Computed values

r2SCAN+D3(BJ) gives the (110) surface of rutile SnO2 (space group P42/mnm) (10.2 Å film) an ionization potential of 7.56 eV. Experiment gives SnO2 (rutile, P42/mnm) an ionisation energy of 8.5 eV.
GGA-PBEsol predicts that the (010) surface plane of NiIrGe2 (space group P21/m) (slab thickness = 5.4 Å) has a near-Fermi-level density of states (DOS, window half-width ≈ 0.2 eV) of 0.488 states/eV per atom.
optB88-vdW predicts that the Ni_Ag defect in NaCl-type silver chloride (1/16 substitution) has a net spin magnetization integrated over the cell of 1.074 μB and a largest on-site spin moment of 1.019 μB.
GGA-PBEsol predicts that the (11-20) surface plane of PdTeSe (space group P3m1) (slab thickness = 3.9 Å) has a theoretical energy gap of 0.15 eV.
rSCAN gives the V_Si^× defect (next to 1 Mo, 1 Nb, 5 Si and 3 W) in MoWNbSi6 (space group Fmm2) (27-atom supercell) a near-Fermi-level density of states (DOS, window half-width ≈ 0.4 eV) of 0.359 states/eV per atom.
PET-OMat-S+D3(BJ) (machine-learned potential) gives Sn3Hf2S5Se5 (space group P3m1) an enthalpy of formation of -0.89 eV atom⁻¹.
PBE+D3(BJ) gives the (11-20) surface plane of Sn3Ge (space group P3m1) (9.1 Å slab, dangling bonds saturated with H) an electron affinity χ of 3.99 eV.
RPBE gives the (11-20) surface plane of Al2PAs (space group R3m) (slab thickness = 7.9 Å) an electron affinity χ of 4.22 eV.
GGA-PBE gives Mg2ZnSi3N6 (space group Cm) a lattice parameter along the a axis of 5.344 angstrom, a unit-cell parameter b of 9.255 angstrom, a lattice parameter c of 5.604 angstrom, a ρ of 3.567 g/cm³, an average nearest-neighbor distance ⟨d_NN⟩ of 1.790 angstrom and a conventional unit-cell parameter β of 108.6 degrees.
r²SCAN gives the V_Si^× defect in Ge3Si3N8 (space group P-6) (28-atom supercell) (remark: doubtful) a largest on-site spin moment of 0.736 μB.
GGA-PBEsol predicts that the (010) surface plane of NbTaAsP (space group Imm2) (slab thickness = 5.1 Å) has a surface formation energy of 2.83 J/m².
GGA-PBE gives Al12Zr3Hf (space group Amm2) (remark: doubtful: it relaxed to a cell whose proportions differ from the given one's by over 8%) a volume per atom of 17.4 Å³/atom.